TiAg (P4/nmm) was studied in PBEsol, where its 300 K lattice-scattering resistivity in the basal plane equals 13.57 μΩ cm, its ρ_c (phonon-limited, 300 K) equals 23.06 μΩ cm, its electron-phonon coupling strength λ equals 0.233 and its mean free path l_e of conduction electrons at 300 K equals 8.547 nm.

Within PBEsol, Cu3Au-type HfRh₃ (-3.6% biaxial strain in the (001) plane) is found to have a 300 K lattice-scattering resistivity in the basal plane of 10.14 μΩ cm, a ρ_c (phonon-limited, 300 K) of 11.29 μΩ cm, an electron-phonon coupling strength λ of 0.368 and a mean free path l_e of conduction electrons at 300 K of 7.894 nm.

fcc Cu (-0.8% biaxial strain in the (001) plane) was studied in PBEsol, where its 300 K lattice-scattering resistivity in the basal plane equals 1.650 μΩ cm, its ρ_c (phonon-limited, 300 K) equals 1.645 μΩ cm, its electron-phonon coupling strength λ equals 0.117 and its mean free path l_e of conduction electrons at 300 K equals 40.77 nm. As measured, unstrained Cu (Fm-3m) has a resistivity of 1.72 μΩ cm (OFHC copper) and an electron–phonon coupling constant of 0.08 (femtosecond pump-probe reflectivity). As measured, unstrained Cu (fcc, Fm-3m) has a resistivity of 1.72 μΩ cm (293 K).

Within r2SCAN, OsO₂ (P4₂/mnm) is found to have a 300 K lattice-scattering resistivity in the basal plane of 17.61 μΩ cm, a ρ_c (phonon-limited, 300 K) of 23.41 μΩ cm, an electron-phonon coupling strength λ of 0.320 and a mean free path l_e of conduction electrons at 300 K of 10.58 nm. Experimentally, it has a resistivity of 60 μΩ cm (single crystal, 300 K, approximate value) and a resistivity of 60 μΩ cm (single crystal, 300 K, approximate).

Within PBEsol, Hf₂TiN₃ (P3̄m1) (on the lattice of Hf2TiC3) is found to have a 300 K lattice-scattering resistivity in the basal plane of 27.14 μΩ cm, a ρ_c (phonon-limited, 300 K) of 26.86 μΩ cm, an electron-phonon coupling strength λ of 0.940 and a mean free path l_e of conduction electrons at 300 K of 3.191 nm.

CaCu₅ (P6/mmm) was studied in PBEsol, where its 300 K lattice-scattering resistivity in the basal plane equals 7.082 μΩ cm, its ρ_c (phonon-limited, 300 K) equals 4.000 μΩ cm, its electron-phonon coupling strength λ equals 0.201 and its mean free path l_e of conduction electrons at 300 K equals 17.33 nm.

Within r2SCAN, Li3In2 (R-3m) is found to have a 300 K lattice-scattering resistivity in the basal plane of 10.55 μΩ cm, a ρ_c (phonon-limited, 300 K) of 16.19 μΩ cm, an electron-phonon coupling strength λ of 0.327 and a mean free path l_e of conduction electrons at 300 K of 14.76 nm.

Within PBEsol, RuCu (P6̄m2) is found to have a 300 K lattice-scattering resistivity in the basal plane of 13.74 μΩ cm, a ρ_c (phonon-limited, 300 K) of 17.90 μΩ cm, an electron-phonon coupling strength λ of 0.652 and a mean free path l_e of conduction electrons at 300 K of 3.733 nm.

Within r2SCAN, Ir₃Pt (P6̄m2) is found to have a 300 K lattice-scattering resistivity in the basal plane of 18.94 μΩ cm, a ρ_c (phonon-limited, 300 K) of 17.30 μΩ cm, an electron-phonon coupling strength λ of 0.839 and a mean free path l_e of conduction electrons at 300 K of 2.857 nm.

Within PBEsol, HfWSi (P3m1) (remark: doubtful) is found to have a 300 K lattice-scattering resistivity in the basal plane of 58.10 μΩ cm, a ρ_c (phonon-limited, 300 K) of 116.6 μΩ cm, an electron-phonon coupling strength λ of 0.712 and a mean free path l_e of conduction electrons at 300 K of 3.397 nm.

Within PBEsol, D022 TaAl₃ (remark: doubtful) is found to have a 300 K lattice-scattering resistivity in the basal plane of 24.33 μΩ cm, a ρ_c (phonon-limited, 300 K) of 22.44 μΩ cm, an electron-phonon coupling strength λ of 0.120 and a mean free path l_e of conduction electrons at 300 K of 30.05 nm. In the lab, it shows a resistivity of 141.9 μΩ cm.

Within PBEsol, Li₅Zn₂ (R3̄m) is found to have a 300 K lattice-scattering resistivity in the basal plane of 20.66 μΩ cm, a ρ_c (phonon-limited, 300 K) of 16.34 μΩ cm, an electron-phonon coupling strength λ of 0.679 and a mean free path l_e of conduction electrons at 300 K of 5.417 nm.

Within PBEsol, HfAl₃ (I4/mmm) (on the lattice of TiAl3) is found to have a 300 K lattice-scattering resistivity in the basal plane of 8.137 μΩ cm, an electron-phonon coupling strength λ of 0.181 and a mean free path l_e of conduction electrons at 300 K of 18.84 nm.

TaNbC (P3m1) (1 + 1 superlattice) was studied in PBEsol, where its 300 K lattice-scattering resistivity in the basal plane equals 22.55 μΩ cm, its ρ_c (phonon-limited, 300 K) equals 18.68 μΩ cm, its electron-phonon coupling strength λ equals 0.175 and its mean free path l_e of conduction electrons at 300 K equals 14.82 nm.

Within r2SCAN, 211 MAX phase Ti₂AlC is found to have a 300 K lattice-scattering resistivity in the basal plane of 8.400 μΩ cm, a ρ_c (phonon-limited, 300 K) of 32.26 μΩ cm, an electron-phonon coupling strength λ of 0.162 and a mean free path l_e of conduction electrons at 300 K of 15.66 nm. In experiments on Ti2AlC (P63/mmc), the resistivity is 23 μΩ cm (300 K) and the resistivity is 36 μΩ cm (295 K).

SrZn₅ (P6/mmm) was studied in PBEsol, where its 300 K lattice-scattering resistivity in the basal plane equals 16.77 μΩ cm, its ρ_c (phonon-limited, 300 K) equals 10.77 μΩ cm, its electron-phonon coupling strength λ equals 0.444 and its mean free path l_e of conduction electrons at 300 K equals 9.458 nm.